First-principles data

Sc₂Al₃Ge (R-3m); MACE-MPA-0 (machine-learned potential) (remark: without LO-TO splitting); highest optical phonon frequency at Γ 426 cm^-1
Rb₂AgTeH (P4/mmm); DFT-PBEsol; V/N 28.8 Å^3/atom
Ir4PdAuZn6 (I4/mmm), -1% uniaxial strain along [001]; DFT-PBEsol; N(E) within ~0.4 eV of EF 0.492 states/eV per atom; strain energy Es 0.544 meV/atom; uniaxial normal stress (compression negative) -1.408 GPa
Sr₆SeSTe₄ (C2/m); DFT-r2SCAN; V/N 34.7 Å^3/atom
LiAu₂ZnAl (P3m1); DFT-PBEsol; V/N 16.6 Å^3/atom
AgCdIrH6 (F-43m); PET-MAD-S 1.6 (machine-learned potential); V/N 9.0 Å^3/atom
L12 NbZn₃; DFT-PBEsol; elastic stiffness constant C44 102.5 GPa; Poisson's ratio (Voigt–Reuss–Hill average) 0.258; longitudinal wave velocity of the polycrystalline aggregate 5.538 km s⁻¹; polycrystalline transverse sound velocity 3.163 km s⁻¹; ΘD (elastic) 429.1 K
K2NiF4-type rubidium tetrafluorozincate (I4/mmm); HSE06+BSE; electron–hole binding energy of the lowest direct excitonic state 2.263 eV; energy of the first bright exciton 6.421 eV; n_BSE(589 nm) 1.516
strontium sulfate (I4₁/amd); DFT-r2SCAN; elastic stiffness constant C33 202.8 GPa; elastic stiffness constant C44 32.87 GPa; Poisson's ratio (Voigt–Reuss–Hill average) 0.371; longitudinal wave velocity of the polycrystalline aggregate 5.228 km s⁻¹; polycrystalline transverse sound velocity 2.364 km s⁻¹; ΘD (elastic) 329.4 K; vs measured: SrSO4 (celestite, Pnma): Poisson's ratio = 0.38, longitudinal speed of sound = 5.28 km/s (isotropic polycrystalline average), transverse speed of sound = 2.33 km/s (isotropic polycrystal average)
CdSiPBi (I2₁2₁2₁); DFT-HSE06; CBM effective mass 0.04 m_0
Rb₂NaLi₃H₆ (C2); r2SCAN+D3(BJ); V/N 14.0 Å^3/atom
ScSi2TaO8 (I-4m2); DFT-PBEsol; minimum optical phonon frequency ω_min at the Γ point (imaginary modes negative) 133.4 cm^-1; average high-frequency dielectric constant 4.379; direction-averaged lattice contribution to the thermal conductivity at 300 K 14.62 W/m·K; phonon thermal conductivity κph in the plane normal to c at 300 K 14.10 W/m·K; c-axis lattice thermal conductivity at 300 K 15.67 W/m·K; lattice thermal conductivity (κxx + κyy + κzz)/3 at 300 K with one isotope per element 14.65 W/m·K
Ca₂ScBiO₆ (R-3); DFT-r2SCAN; low-frequency dielectric constant 37.1
Sr2Ca2Cd2As2SbP (Cm); SOGGA (remark: doubtful); CBM effective mass 0.11 m_0
Zn₆S₃Te₂Se (C2); PET-OMat-S (machine-learned potential); V/N 23.7 Å^3/atom
ScAuO₂ (R-3m); GW (G0W0@HSE06); calculated bandgap 3.27 eV
CaAlNO (Pmc2₁); RPA@r2SCAN; E_f -2.21 eV atom⁻¹
titanium dioxide (Pna2₁); GFN1-xTB (tight binding); V/N 21.2 Å^3/atom; vs measured: TiO2 (P42/mnm): volume = 10.39 Å³/atom (300 K, diffraction)
WRe₂S₅Te (P3m1), constrained to the WTa₂S₅Te lattice; rVV10 (remark: without LO-TO splitting); highest optical phonon frequency at Γ 389 cm^-1
La₃Sc₂P₄As (Immm); DFT-PBEsol; N(E) within ~0.4 eV of EF 0.198 states/eV per atom; Hill shear modulus 46.10 GPa; VRH Young's modulus 115.9 GPa; maximum phonon frequency at Γ (simulation cell) 308.1 cm^-1; mixing energy relative to La₅P₄As and Sc₅P₄As in the Immm structure 117.1 meV/atom; Poisson's ratio (Voigt–Reuss–Hill average) 0.258
MgCdPbZnSe4 (I-4), +2% uniaxial strain along [110]; DFT-HSE06; calculated minimum vertical band gap 2.820 eV
VRhSb (F-43m), under an applied pressure of 2.5 GPa; r2SCAN+rVV10; N(E) within ~0.2 eV of EF 0.684 states/eV per atom; average band velocity magnitude at EF 2.003 10⁵ m/s; spin polarization near EF 99.89 %; maximum local spin moment 1.236 μB
NaCdIrH₆ (F-43m); revTPSS; V/N 9.2 Å^3/atom
MgHg₇SSe₇ (P3m1); DFT-PBEsol; E_f -0.32 eV atom⁻¹